Computed values

DD-RSH-CAM run on CoAg3C6N6 (space group P-31m) finished: calculated band gap = 6.92 eV
LDA run on calcium dialuminate (space group C2/c) (remark: doubtful: it includes the strain energy of another functional's geometry) finished: formation energy = -3.32 eV per atom [experiment: formation enthalpy = -4004 kJ/mol, or -3.458 eV/atom (298 K)]
MACE-MPA-0 (machine-learned potential) run on Zr6AlN (space group R-3) finished: elastic constant C44 = 33.58 GPa, Poisson's ratio (Hill average) = 0.355, longitudinal speed of sound in a polycrystal = 4.856 km/s, transverse speed of sound in a polycrystal = 2.299 km/s, elastic Debye temperature = 285.4 K
r²SCAN run on BeAl2Se4 (space group I-4) (remark: doubtful) finished: hole mass (harmonic mean over directions) = 0.508 m_e
GGA-PBEsol run on titanium nitride (space group Pm-3m) finished: density of states within about 0.2 eV of the Fermi level = 0.790 states/eV per atom, shear modulus (Hill average) = 90.12 GPa, Young's modulus (Hill average) = 238.2 GPa, elastic constant C11 = 422.7 GPa, elastic constant C12 = 121.8 GPa, elastic constant C44 = 63.11 GPa [experiment: TiN (Fm-3m): shear modulus = 176.2 GPa, Young's modulus = 343 GPa]
r²SCAN run on W2MoGeC4 (space group P3m1), (11-20) plane strained biaxially by +1% (remark: without LO-TO splitting) finished: highest zone-center phonon frequency = 709 cm⁻¹
r2SCAN+D3(BJ) run on Zr3GeO8 (space group I-42m) finished: static dielectric constant = 22.8
GGA-PBEsol run on Mg6HfZr2In3 (space group C2/m) finished: longitudinal speed of sound in a polycrystal = 4.876 km/s, transverse speed of sound in a polycrystal = 2.880 km/s, elastic Debye temperature = 345.2 K
HSE06+D3(BJ) run on HfSSe (space group P3m1), -2.4% biaxial strain in the (0001) plane finished: volume = 21.3 Å³ per atom
r²SCAN run on LaTi2InC (space group P4/mmm) (remark: doubtful: the cells may be in different spin or electronic states, so their differences needn't come from the stated change) finished: density of states within about 0.2 eV of the Fermi level = 0.680 states/eV per atom
optB88-vdW run on TiCuZnIn (space group F-43m) finished: mean Fermi velocity = 2.771 10⁵ m/s
HSE run on Mo5Al (space group Cmmm), on the lattice of Nb5Al finished: density of states within about 0.2 eV of the Fermi level = 0.754 states/eV per atom
r2SCAN+rVV10 run on In4Al3P2Sb5 (space group R3m) finished: volume = 29.6 Å³ per atom
LDA run on LaIr3Cu2 (space group P6/mmm) (remark: doubtful: it includes the strain energy of another functional's geometry) finished: formation energy = -0.28 eV per atom
GGA-PBEsol run on BaMg8As6 (space group R-3) finished: elastic Debye temperature = 305.1 K
r²SCAN run on Hf3S2Se3Te (space group Cm) finished: calculated band gap = 0.38 eV
GGA-PBEsol run on InGa2P2Bi (space group Cm) finished: bulk modulus = 61 GPa
GGA-PBEsol run on MgZrZn6 (space group P4/mmm) finished: bulk modulus = 86 GPa
TASK run on Y4AlGaN6 (space group C2/m) finished: hole mass (harmonic mean over directions) = 0.580 m_e
WC run on RbAuSe (space group Cmcm), using the CsAuSe cell parameters finished: calculated band gap = 1.66 eV
GGA-PBEsol run on spinel zirconium(IV) nitride finished: volume = 13.4 Å³ per atom [experiment: Zr3N4 (I-43d): volume = 10.94 Å³/atom (diffraction)]
AM05 run on AuSn (space group Pm-3m) (remark: doubtful: it includes the strain energy of another functional's geometry) finished: formation energy = -0.05 eV per atom [experiment: AuSn (P63/mmc): formation enthalpy = -30.5 kJ/mol, or -0.158 eV per atom (at 273 K, by metal solution calorimetry)]
GGA-PBEsol run on Cu3NbS3Se (space group R3m) finished: lowest optical phonon at the zone centre (negative if imaginary) = 86.71 cm⁻¹, mean electronic relative permittivity = 7.109, mean lattice thermal conductivity at 300 K = 5.862 W/(m K), lattice thermal conductivity across the c axis at 300 K = 5.473 W/(m K), lattice thermal conductivity along the c axis at 300 K = 6.638 W/(m K), mean lattice thermal conductivity at 300 K with a single isotope of each element = 5.928 W/(m K)
GGA-PBEsol run on WSe4 (space group P4/mcc) (remark: doubtful) finished: density of states within about 0.2 eV of the Fermi level = 0.492 states/eV per atom
LDA run on ZrTe2Cl2 (space group C2/m) finished: density of states within about 0.4 eV of the Fermi level = 0.199 states/eV per atom
r²SCAN run on Pb2Sn2HgTe5 (space group Cm) (remark: without LO-TO splitting) finished: highest zone-center phonon frequency = 171 cm⁻¹
B3LYP run on Mg6S2Te3Se (space group Cm) finished: calculated smallest direct gap = 2.860 eV
r²SCAN run on Ge2SiC (space group P3m1) finished: lattice constant a = 3.560 Å, lattice constant c = 6.015 Å, density = 4.661 g/cm³, mean distance to the nearest neighbour = 2.112 Å, mean distance from Ge to its nearest neighbour = 2.077 Å
MS2 run on LaAgCdSb2 (space group P3m1) finished: calculated band gap = 0.23 eV
GGA-PBEsol run on Cs2PbZnF6 (space group Fm-3m) finished: lowest optical phonon at the zone centre (negative if imaginary) = 66.41 cm⁻¹, mean electronic relative permittivity = 2.938, long-wavelength refractive index (mean over directions) = 1.714, birefringence (extraordinary less ordinary index) = 0.000
r²SCAN run on PbSn2ZnS4 (space group Cm), (100) plane strained biaxially by +1.5% finished: energy relative to the unstrained cell = 1.719 meV/atom, mean in-plane stress, positive in tension = 0.696 GPa
r2SCAN+rVV10 run on SrPb3O4 (space group Pm) finished: hole mass (harmonic mean over directions) = 0.975 m_e, highest zone-centre vibration of the computed cell = 420.3 cm⁻¹